rev-vdW-DF2 run on BaAg2Si2 (space group No. 139) finished: density of electronic states g(E) within roughly 0.2 eV on either side of the Fermi level = 0.358 states/eV per atom
rigid-ion Morse (force field) run on 3R-ScCuO2, uniaxial strain ε = -3.6% along [0001] finished: average volume per atom = 13 A^3/atom; vs expt.: unstrained ScCuO2 (R-3m): volume = 12.75 Å³/atom (diffraction)